Calculated properties

PBE+D3 predicts that hexagonal AlB<sub>5</sub>Sb<sub>6</sub> (space group P-62m) has a formation energy from the elements of 0.87 eV atom⁻¹. GGA-PBEsol gives a sheet of VCl3 a lattice constant a of 5.904 Å, an average nearest-neighbor distance of 2.354 Å, an out-of-plane distance between the outermost atoms of 2.715 Å, a min. Cl–1NN distance of 2.354 Å and a longest Cl–X distance (X = first-shell neighbor) of 2.354 Å. GGA-PBEsol gives hexagonal Co<sub>3</sub>Ge<sub>2</sub> (space group P-6m2) a magnetic moment of 0.36 μ_B/atom. GGA-PBE predicts that InGaAl2O6 (space group #8) (+0.5% uniaxial strain along [001]) has a calculated smallest valence-to-conduction band gap at the same k-point of 2.766 eV. MACE-MPA-0 (machine-learned potential) gives Hg6S4SeTe (space group P3m1) an atomic volume of 29.4 Å³ per atom. PET-MAD-S 1.6+D3(BJ) (machine-learned potential) predicts that monoclinic Y<sub>6</sub>ScAlN<sub>8</sub> (space group C2/m) has a lowest optical-branch frequency at the BZ center (negative for an imaginary mode) of -99.78 cm^-1. PBEsol+D3 gives orthorhombic In<sub>3</sub>GaNAs<sub>3</sub> (space group Pmm2) a calculated E<sub>gap</sub> of 0.00 eV. LDA predicts that orthorhombic WMo<sub>3</sub>C<sub>4</sub> (space group Pmm2) (+1.6% biaxial strain in the (001) plane) has a near-Fermi-level density of states (DOS, window half-width ≈ 0.2 eV) of 0.208 states/eV per atom. GGA-PBE predicts that trigonal GaAlBN<sub>3</sub> (space group P3m1) has a mass density of 4.366 g cm⁻³, an average nearest-neighbor distance of 1.745 Å, a lattice constant a of 2.993 Å, a c-axis lattice parameter of 14.66 Å and a ⟨d<sub>NN</sub>⟩ (Ga site, 4-fold coordination) of 1.906 Å. GGA-PBE gives orthorhombic Al<sub>4</sub>CoCu<sub>2</sub>Ir (space group Cmm2) ([010] axis strained uniaxially by +2.25%) a strain energy of 5.264 meV/atom and a uniaxial normal stress (compression negative) of 5.679 GPa. MACE-MPA-0 (machine-learned potential) predicts that Li2Au3Cl6 (space group C2/m) (at 4.5 GPa) has an atomic volume of 20.5 Å³ per atom. r2SCAN+rVV10 gives orthorhombic VW<sub>3</sub>S<sub>8</sub> (space group Imm2) a calculated E<sub>gap</sub> of 0.00 eV. SevenNet-l3i5 (machine-learned potential) gives tetragonal Mg<sub>3</sub>Cu<sub>2</sub>O<sub>4</sub>Cl<sub>2</sub> (space group I4/mmm) (remark: doubtful: it includes the strain energy of another functional's geometry) a formation energy from the elements of -1.41 eV atom⁻¹. r²SCAN gives Si2GeSn (space group R3m) a lowest optical-branch frequency at the BZ center (negative for an imaginary mode) of 65.65 cm^-1. PET-OMAD-S (machine-learned potential) gives Si (space group I-43m) an atomic volume of 22.0 Å³ per atom. When Si (Fd-3m) is measured, the volume is 20.02 Å³/atom (298 K, diffraction). MACE-MPA-0+D3(BJ) (machine-learned potential) gives ScInO3 (space group R3c) an atomic volume of 12.4 Å³ per atom.